DFT results

orthorhombic magnesium sesquicarbide (Mg₂C₃) in Pnnm by DD-PBE0 -> calculated direct band gap 3.813 eV
cubic NaBaCoH₆ in F4̄3m by WC -> calculated direct band gap 1.829 eV
Bi2O2Se in I4/mmm, +0.75% uniaxial strain along [100] by PBEsol+D3(BJ) -> calculated direct band gap 1.291 eV
triclinic C₂₂H₁₂N₂O₂S in P1̄, at 4 GPa by rVV10 -> calculated direct band gap 0.576 eV
Sn3GeS4Se4 in P2/m by evGW0@r²SCAN -> calculated direct band gap 1.556 eV
cubic Rb₂LiInH₆ in Fm3̄m by r2SCAN -> calculated direct band gap 2.029 eV
tetragonal Zr₃Pt₄As₄ in I4̄2m, on the lattice of Zr3Pt4Sb4 by r2SCAN -> calculated direct band gap 0.388 eV
tetragonal cadmium diarsenide (CdAs₂) in I4₁22, +0.8% biaxial strain in the (100) plane by HSEsol -> calculated direct band gap 1.393 eV
orthorhombic phosphorus trifluoride (PF₃) in Ama2 by rev-vdW-DF2 -> calculated direct band gap 5.793 eV
trigonal CsPtO₆I in P312 by WC -> calculated direct band gap 2.030 eV
rhombohedral B₆Bi in R3̄m by HSE06@PBE -> calculated direct band gap 1.851 eV
trigonal lanthanum lutetium oxide (LaLuO₃) in P3m1, +1.6% biaxial strain in the (11-20) plane, other dimensions held by HSE06@PBE -> calculated direct band gap 5.850 eV [measured: unstrained LaLuO3 (perovskite, Pnma): optical gap 5.6 eV]
monoclinic InGaAlSb₃ in Cm, +3% uniaxial strain along [001] by evGW0@r²SCAN -> calculated direct band gap 1.029 eV
trigonal SrMg₅P₄ in P3̄m1 by r2SCAN -> calculated direct band gap 2.390 eV
monoclinic zinc metavanadate (ZnV₂O₆) in C2 by DD-r²SCANH (remark: doubtful: the cell's symmetry or starting geometry may have kept it from a lower structure) -> calculated direct band gap 4.829 eV [measured: ZnV2O6 (C2/m): smallest direct gap 2.6 eV (powder, diffuse reflectance)]
cubic Cd₃PbTe₄ in P4̄3m by HSE06 -> calculated direct band gap 2.052 eV
monoclinic disodium cyanamide (Na₂CN₂) in C2/m, +2% biaxial strain in the (001) plane, other dimensions held by SCAN0 -> calculated direct band gap 5.170 eV
AgZnNbO4 in I-4, +0.75% biaxial strain in the (001) plane by PBEsol -> calculated direct band gap 2.489 eV
tetragonal Ag₃YGa₂Se₆ in I4̄ by HSE06 -> calculated direct band gap 1.933 eV
K4NaLiB2P4 in Cm, at 2 GPa by r²SCANh -> calculated direct band gap 2.824 eV, median photon energy of the optical transitions 5.374 eV
triclinic C₈H₉NSe in P1̄, +0.75% biaxial strain in the (001) plane by HSEsol -> calculated direct band gap 2.867 eV
cubic barium aluminum niobate (Ba₂AlNbO₆) in Fm3̄m, +1% biaxial strain in the (111) plane by HSE06 -> calculated direct band gap 4.525 eV, total energy per atom referenced to zero strain 2.774 meV atom⁻¹, direction-averaged in-plane stress σip (positive for tension) 3.912 GPa
rhombohedral krypton (Kr) in R3̄m by SCAN0 -> calculated direct band gap 9.784 eV [measured: Kr (solid, Fm-3m): band gap 11.7 eV]
trigonal ZrP₂O₆H₂ in P3̄m1 by HSE06+D3(BJ) -> calculated direct band gap 6.161 eV